Crystal; Space group; System; observed; Method; Remark; E_f [eV per atom]
GaAl3Sb4; Pmm2; -; -; MACE-MPA-0 (machine-learned potential); doubtful: it relaxed to a cell whose proportions differ from the given one's by over 8%; 0.03
Mo3Fe3Ga2C2; P-4m2; -; -; MACE-MPA-0 (machine-learned potential); -; 0.02
Zn2SSe; P-4m2; -; -; r2SCAN+D3(BJ)-ATM; -; -0.92
HfPt2SeTe5; P3m1; -; -; MACE-MPA-0 (machine-learned potential); doubtful: it includes the strain energy of another functional's geometry; -0.62
WGeSi; Fdd2; -; -; rSCAN; doubtful: it includes the strain energy of another functional's geometry; 0.08
In3Ga3As4Sb2; Cm; -; -; PBE; doubtful: it includes the strain energy of another functional's geometry; -0.20
ilmenite-type LiTaO3; R-3; -; LiTaO3 (rhombohedral, R3c): formation enthalpy = -1416 kJ/mol (powder, 298 K, oxide melt solution calorimetry with thermochemical cycle); r²SCAN; doubtful: it includes the strain energy of another functional's geometry; -2.91
TaReTe4; P-6m2; -; -; PBE; doubtful: it includes the strain energy of another functional's geometry; -0.01
ZnGePAs; P3m1; -; -; PBEsol+D3(BJ); -; -0.07
ilmenite CdSnO3; R-3; -; -; PBE+D3(BJ); -; -1.35
Sc2ZnSiO6; P21/c; -; -; LDA; doubtful: it includes the strain energy of another functional's geometry; -3.33
HfSeTe; Cm; Cm-ordered, unlike-pair fraction 54%; -; PET-MAD-S 1.6 (machine-learned potential); doubtful: it includes the strain energy of another functional's geometry; -1.25
HfZr2TiO8; Pmm2; -; -; revPBE; doubtful: it includes the strain energy of another functional's geometry; -3.07
ScBiO3; Cm; -; -; PBE; -; -2.29
Mg2Cd2SSeTe2; Pmm2; -; -; PET-OMat-S (machine-learned potential); -; -0.80
Ga2Al2N3Sb; P3m1; -; -; PBE; -; -0.64